First-principles data

Mn-Rh-Ni-Ga compound MnRhNiGa in #47 | AM05 | net spin moment: 1.10 μB per atom
aluminium phosphate in #4 | LDA | total energy with respect to the P6422 structure: -6.63 meV/atom
germanium ditelluride in #122 | WC | C44: 24.72 GPa | ν (Hill average): 0.217 | longitudinal sound speed in the polycrystalline material: 2.833 km s⁻¹ | polycrystalline shear wave velocity: 1.703 km s⁻¹ | Debye temperature derived from elastic moduli: 177.4 K
LaAlS3 in Pm-3m | r2SCAN | volume: 20.2 Å³/atom
MgCdS₂ (magnesium cadmium sulfide) in #123 | PBEsol | volume: 18.7 Å³/atom
AuInSnTe₄ (gold indium tin telluride) in #82 | LDA (remark: doubtful: it includes the strain energy of another functional's geometry) | ΔHf: -0.08 eV atom⁻¹
CaLa₂SiO₆ in #148 | RPA@r²SCAN | ΔHf: -3.39 eV atom⁻¹
A15 V₃Pt, under an applied pressure of 1.5 GPa | r2SCAN | a-axis lattice constant: 4.778 Å | calculated density: 10.59 g/cm3 | mean nearest-neighbour (NN) spacing: 2.459 Å | d_min(Pt–first shell): 2.671 Å | distance from platinum to the furthest atom in its first coordination sphere: 2.671 Å | volumetric change: -0.630 %; vs measured: V3Pt (A15, Pm-3n) at ambient pressure: a = 4.814 Å
HgCdSeTe in P3m1 | Stillinger-Weber (force field) | C44: 17.81 GPa | ν (Hill average): 0.315 | longitudinal sound speed in the polycrystalline material: 3.234 km s⁻¹ | polycrystalline shear wave velocity: 1.680 km s⁻¹ | Debye temperature derived from elastic moduli: 178.5 K
Li2BaSiO4 in I-42m, on the lattice of Li2BaGeO4 | PBEsol | bulk modulus B0: 71 GPa
Pb₂Sc₂S₃Po₂ in #164 | rVV10 | C44: 7.22 GPa | ν (Hill average): 0.375
SnHg₂STe₂ in #156 | PET-MAD-S 1.6 (machine-learned potential) | C44: 11.71 GPa | ν (Hill average): 0.365 | longitudinal sound speed in the polycrystalline material: 2.526 km s⁻¹ | polycrystalline shear wave velocity: 1.166 km s⁻¹ | Debye temperature derived from elastic moduli: 121.7 K
CsNa₂Cl₃ (cesium sodium chloride) in #164 | r2SCAN | bulk modulus B0: 22 GPa
C₅FeS₅ in #15, under an applied pressure of 6 GPa | r²SCAN+rVV10 | volume: 16.8 Å³/atom
PbGe4SiN8 in I-4 | PBEsol | volume: 11.9 Å³/atom
tetragonal thallium indium diselenide | PBEsol | volume: 27.2 Å³/atom; vs measured: volume 27.77 Å³/atom (diffraction)